S (space group P41212), at 4 GPa | r2SCAN+D3(BJ) | cell volume per atom: 19.6 Å³ per atom [measured: S (Fddd) at ambient pressure: volume 25.52 Å³/atom (diffraction)]
La2Pd2AlInGa4 (space group Pmm2) | DFT-HSE06 | cell volume per atom: 20.9 Å³ per atom
La4PdAuSn8 (space group Cm) | MACE-MPA-0 (machine-learned potential) | cell volume per atom: 27.8 Å³ per atom
tetragonal In₂RhV₅ (space group P4̄m2) | DFT-r2SCAN | cell volume per atom: 15.0 Å³ per atom
4Ha-NbSe₂ | r2SCAN+D3(BJ) | cell volume per atom: 21.9 Å³ per atom [measured: volume 21.56 Å³/atom (diffraction)]
trigonal Ti₂VSi₂C₅ (space group P3m1), +1.5% biaxial strain parallel to (112̄0) | MACE-MPA-0 (machine-learned potential) | cell volume per atom: 12.0 Å³ per atom
BeO (space group P42/mnm) | DFT-PBEsol | cell volume per atom: 7.1 Å³ per atom [measured: volume 6.97 Å³/atom (diffraction)]
cubic SnRh (space group P2₁3) | PET-MAD-S 1.6 (machine-learned potential) | cell volume per atom: 17.1 Å³ per atom [measured: volume 16.92 Å³/atom (diffraction)]
monoclinic C₄H₂N₂O₄ (space group P2₁/c), pressure: 3 GPa | r2SCAN+D3(BJ)-ATM | cell volume per atom: 8.8 Å³ per atom [measured: C4H2N2O4 (P21/c) at ambient pressure: volume 10.12 Å³/atom (293 K, diffraction)]
hexagonal TiC (space group P6₃/mmc) | PET-MAD-S 1.6 (machine-learned potential) | cell volume per atom: 10.8 Å³ per atom [measured: TiC (Fm-3m): volume 10.13 Å³/atom (diffraction)]
trigonal GaAs₅Se₆Te₃ (space group P3m1), -3% biaxial strain parallel to (0001) | MACE-MPA-0+D3(BJ) (machine-learned potential) | cell volume per atom: 23.5 Å³ per atom
NaBe2Zn2P3 (space group R-3m), R-3m order with 100% unlike pairs | DFT-HSE06 | cell volume per atom: 16.8 Å³ per atom
hexagonal Al₃Co (space group P6₃/mmc) | rMS-RPBEl | cell volume per atom: 14.0 Å³ per atom
rhombohedral ZnRh₄Sc₂Ge (space group R3̄m) | HSEsol | cell volume per atom: 14.3 Å³ per atom
L12 SnPt₃ (space group Pm3̄m) | PET-OMAD-S (machine-learned potential) | cell volume per atom: 16.0 Å³ per atom [measured: volume 16.00 Å³/atom (diffraction)]
rhombohedral SnZrTiS₆ (space group R3) | r2SCAN+rVV10 | cell volume per atom: 21.9 Å³ per atom